Simulation summary

compound, symmetry, case, lab value, method, remark, result
HfZrO4, Cmmm, -, -, r²SCAN, -, calculated E_g^dir 4.141 eV
Sc4InAl2GaN8, P2/m, -, -, rev-vdW-DF2, doubtful: it includes the strain energy of another functional's geometry, mixing enthalpy with respect to P2/m Sc4InAl3N8 and P2/m Sc4InGa3N8 -0.123 meV/atom
Al4PAs2Sb, P-42m, -, -, GGA-PBE, -, hole conductivity effective mass (directional harmonic mean) 0.221 m_e; Voigt–Reuss–Hill shear modulus 37.77 GPa; VRH-averaged elastic modulus E 94.89 GPa; elastic tensor component C11 99.83 GPa; elastic tensor component C12 47.22 GPa; elastic tensor component C13 47.33 GPa
TiAu2, I4/mmm, "(001) surface, 8.5 Å film", -, GGA-PBEsol, -, specific surface energy 1.9 J m⁻²
AuAg, R-3m, "(10-10) surface, 5.1 Å film", -, EAM (force field), -, specific surface energy 1.0 J m⁻²
ZnSe, -, "(10-10) film, about 14 Å thick", -, HSE06@PBE, -, calculated band gap 2.7 eV
GeSiO4, C2/m, "(100) surface, thickness t = 13.1 Å", -, PBE+D3, -, VBM depth below vacuum 6.3 eV
Ca2PtZn, Amm2, "(010) surface, thickness t = 6.3 Å", -, GGA-PBE, -, specific surface energy 0.7 J m⁻²
TaW, Cmmm, "(010) surface, thickness t = 4.6 Å", -, WC, -, electron work function 4.8 eV
TiZrC2, P4/mmm, "(110) surface, 15.9 Å film", -, r²SCAN+D3(BJ)-ATM, -, specific surface energy 1.8 J m⁻²
YLiSi, P-62m, "(10-10) surface, 18.0 Å film", -, optB88-vdW, doubtful, density of electronic states g(E) within roughly 0.2 eV on either side of the Fermi level 0.086 states/eV per atom
Cr2AsSb, Pmn21, "(100) surface, thickness t = 5.5 Å", -, DFT-LDA, -, density of electronic states g(E) within roughly 0.2 eV on either side of the Fermi level 0.579 states/eV per atom; spin polarization near E_F 53.91 %; maximum local spin moment 3.625 μB
CoCuSn2, P-3m1, "(10-10) surface, thickness t = 10.3 Å", -, GGA-PBEsol, -, density of electronic states g(E) within roughly 0.2 eV on either side of the Fermi level 0.725 states/eV per atom
HfSi4C5, I-4, "(100) surface, thickness t = 3.5 Å", -, GGA-PBE, doubtful: it includes the strain energy of another functional's geometry, specific surface energy 2.6 J m⁻²
CdHg4ZnSe3Te3, Cm, -, -, SevenNet-l3i5 (machine-learned potential), -, Voigt–Reuss–Hill shear modulus 11.80 GPa; VRH-averaged elastic modulus E 32.05 GPa; maximum zone-centre vibrational frequency of the computational cell 176.1 cm^-1; mixing enthalpy with respect to Cm Cd5ZnSe3Te3 and Cm Hg5ZnSe3Te3 -2.180 meV/atom; Poisson's ratio (Voigt–Reuss–Hill average) 0.358; polycrystalline longitudinal elastic wave velocity v_l 2.796 km/s
Pb2Ge2Se2STe3, Cm, -, -, optB88-vdW, -, density of electronic states g(E) within roughly 0.4 eV on either side of the Fermi level 0.482 states/eV per atom
indium monophosphide, -, -, volume = 25.03 Å³/atom (diffraction), GGA-PBE, -, atomic volume 26 Å^3/atom
RbPb2AsBr2, P-6m2, "(11-20) surface, 6.4 Å film", -, optB88-vdW, doubtful: it includes the strain energy of another functional's geometry, specific surface energy 0.5 J m⁻²
scandium orthoaluminate, Cm, -, -, GGA-PBE, -, calculated band gap 3.1 eV
Mo2S2SeTe, P3m1, "neutral vacancy on the Mo sublattice (VMo) (next to 6 S), 24 atoms per supercell, pure elements as reference", -, PET-OMat-S+D3(BJ) (machine-learned potential), -, formation energy 6.2 eV
Na7Al3O8, P-1, "neutral Li interstitial (Li(i)), 36 atoms per supercell, pure elements as reference", -, DFT-LDA, doubtful: it includes the strain energy of another functional's geometry, formation energy 0.6 eV
LaYTa2O8, C2, "neutral Cu interstitial (Cu(i)), 24 atoms per supercell, pure elements as reference", -, RPBE, doubtful: it includes the strain energy of another functional's geometry, formation energy 4.8 eV
2H-WSSe, -, "ultrathin sheet, 2L", "WSSe (P3m1): optical gap = 1.84 eV (film, 1 layer, photoluminescence band centre)", HSE, -, calculated band gap 1.5 eV
CoCuRh4O8, F-43m, -, -, r²SCAN+rVV10, doubtful, density of electronic states g(E) within roughly 0.4 eV on either side of the Fermi level 0.358 states/eV per atom; spin polarization near E_F -47.72 %